Crystal; Space group; System; Theory; Remark; Result; measured
2H-WSe2; P63/mmc, no. 194; (0001)-plane biaxial strain: -1%; LDA; -; calculated VBM–CBM gap 0.9 eV; unstrained WSe2 (P63/mmc): band gap = 1.25 eV (an indirect gap, at an unstated temperature)
GeS2; -; sheet, +1.6% biaxial strain in its plane; SCAN; "doubtful: the result may have an error that comes from the set-up or the analysis; without LO-TO splitting"; highest optical phonon frequency at Γ 460 1/cm; -
Fe; Fm-3m; -; MACE-MPA-0 (machine-learned potential); -; atomic volume 10 Å³/atom; Fe (Im-3m): volume = 11.73 Å³/atom (diffraction)
La2YLuO6; P3m1, no. 156; under 6 GPa; revTPSS; -; calculated Eg^dir 3.644 eV; -
Pb4HgS4Se; Cm, no. 8; -; HSE06@PBE; -; calculated VBM–CBM gap 1.0 eV; -
LiAu2; Cmmm; -; SevenNet-l3i5 (machine-learned potential); -; enthalpy of formation -0.3 eV atom⁻¹; -
Ge2Bi2Te5; Cm, no. 8; -; PBE; -; enthalpy of formation -0.1 eV atom⁻¹; Ge2Bi2Te5 (P-3m1): formation enthalpy = -0.2418 eV/atom (powder, 298 K, EMF of concentration cells)
TiTa; Pmm2, no. 25; -; PBEsol; -; enthalpy of formation 0.1 eV atom⁻¹; -